crystal  space group  system  method  remark  result
trisodium phosphate (Na3PO4)  P213  -  r²SCAN  -  net moment 0.00 μB/atom
Cu3PaSe4  P-43m  -  r2SCAN+rVV10  -  energy of formation -0.46 eV/atom
Ga2AlS4  R-3m  no spin  r2SCAN+rVV10  -  energy of formation -0.94 eV/atom
Al4Si3P8  P3m1  -  a fit to the RPA's screening (on r2SCAN's bands)  -  inverse range of the screening 1.23 Å⁻¹
LiCuCdSiS4  I-4  -  HSEsol  -  theoretical least direct gap 3.27 eV; theoretical band gap with spin-orbit coupling 3.21 eV; density 3.64 g/cm³; energy above competing phases 24 meV/atom
CsTa2WS6 (0001)  P63/mcm  -  r²SCAN  -  work function 1.73 eV
NaPd5  P6/mmm  neutral vacancy on the Pd sublattice  r2SCAN with the RPA's correction  -  energy of a vacancy of Pd with the RPA's correction 1.02 eV
Sc5Ti4N7  R-3m  -  r²SCAN  -  volume 11.8 Å³/atom
MgGa2SnAs4  I-42m  -  r2SCAN+rVV10  -  binding energy of a hydrogen-like donor 5.0 meV; orbital radius of a hydrogen-like donor 107.9 Å; static permittivity that screens a point charge 13.3
SrMg2P2  P-3m1  -  r2SCANh  -  energy of formation -1.17 eV/atom
pyrochlore Pb2Os2O7 (111)  -  -  r²SCAN  -  surface energy 0.80 J/m2
layered perovskite samarium dititanate (001)  -  -  the study of adsorption in HSE06 (starting from r2SCAN's structures)  -  adsorption energy of OH by HSE06 1.98 eV
MgNi2O4  P2/m  -  r2SCAN+U  -  theoretical least direct gap 1.15 eV
AgBe2AlO4  P-3m1  -  HSE  -  theoretical band gap 3.46 eV
Cu2SeS  P-3m1  -  r²SCAN  -  density 5.15 g/cm³; energy above competing phases 111 meV/atom; cohesive energy 3.46 eV/atom; states at Fermi level 0.83 per eV per atom
Ca4PdSe3  R-3m  -  r2SCAN+rVV10  -  volume 25.6 Å³/atom
ZrTiSi4  Amm2  -  r²SCAN  -  net moment 0.00 μB/atom
Hf3(BO3)4  I-43d  -  r²SCAN  -  net moment 0.00 μB/atom
Ga4(P2O7)3  P21212  -  HSE  -  volume 12.0 Å³/atom
KLa(O2)2  C2/m  -  r2SCAN+rVV10  -  energy of formation -2.05 eV/atom
RbBa4Nb13O22  I4mm  -  r²SCAN  -  energy of formation -2.69 eV/atom
SrPt2Si2  P4/nmm  -  r²SCAN  -  bulk modulus 126 GPa
Sm6Ni16Si7  Fm-3m  -  r²SCAN  4f moments left out; the magnetic order is undecided  largest atomic moment 0.28 μB; magnetisation 0.09 T; size of the spin polarisation at Fermi level 16 %; lead of parallel spins over the best other order 4 meV per magnetic atom
Ti6BN3  P21/m  -  r²SCAN  -  energy of formation -1.37 eV/atom
GdAl23GeSi5O48  Pm  -  r²SCAN  -  volume 9.7 Å³/atom
Ni3Ga3Pb (0001)  P-3m1  no spin  r²SCAN  -  work function 3.92 eV
spinel ZnSc2Se4 (111)  -  -  r²SCAN  -  surface energy 0.67 J/m2
Li6La2Al6Ti2O19  R-3  -  r2SCAN+U  -  theoretical band gap 3.60 eV
Rb2LiGdH6  Fm-3m  -  an estimate of Ce³⁺'s light (PBEsol ΔSCF and a learned potential's force constants)  -  estimated Stokes shift of Ce³⁺ 0.25 eV; estimated width of each of Ce³⁺'s two emission bands at 300 K 316 meV
ZnMnTeO6  P321  -  r2SCAN+U  -  energy of a vacancy of O in a face -0.51 eV
In2Al2Si11C11O6 (0001)  P3m1  -  r2SCAN+rVV10  -  semilocal ionisation energy 8.44 eV; semilocal electron affinity 6.46 eV
MnPdAu  P1  -  r²SCAN  -  energy of formation -0.37 eV/atom